Simulation summary

Compound, Space group, System, experimental value, Functional, Remark, E_f [eV/atom]
K2CdZnBi2, "P-6m2, hexagonal", -, -, r²SCAN, -, -0.37
ScInN2, "P3m1, trigonal", -, -, GGA-PBE, -, -0.75
gold diantimonide, "Pa-3, cubic", -, "formation enthalpy = -19.46 kJ/mol, or -0.06723 eV/atom (298 K)", MACE-MPA-0 (machine-learned potential), -, -0.08
wurtzite gallium(III) phosphide, -, -, "GaP (cubic, F-43m): formation enthalpy = -102.5 kJ/mol (298 K)", PBE+D3(BJ), doubtful: it includes the strain energy of another functional's geometry, -0.39
SnSiO4, I41/amd, -, -, r2SCAN+rVV10, doubtful: it includes the strain energy of another functional's geometry, -2.42
TaMoC2, "P-6m2, hexagonal", -, -, GGA-PBEsol, -, -0.24
YbSi, "Cmcm, orthorhombic", -, "formation enthalpy = -102.2 kJ/mol (298 K, Knudsen effusion mass spectrometry and weight loss)", r²SCAN, -, -0.69
HfZrTiS6, "R3, rhombohedral", -, -, LDA, doubtful: it includes the strain energy of another functional's geometry, -1.72
Li2CdGeO4, "Pmn2_1, orthorhombic", -, -, r2SCAN+D3(BJ), doubtful: it includes the strain energy of another functional's geometry, -1.98
ZrHf2Nb2N5, Imm2, -, -, PET-MAD-S 1.6 (machine-learned potential), -, -1.63
alpha-lead monoxide, "P4/nmm, tetragonal", "nanosheet, 1 monolayer", -, LDA, -, -1.16
La2SO6, "C2/c, monoclinic", -, -, GGA-PBEsol, -, -2.83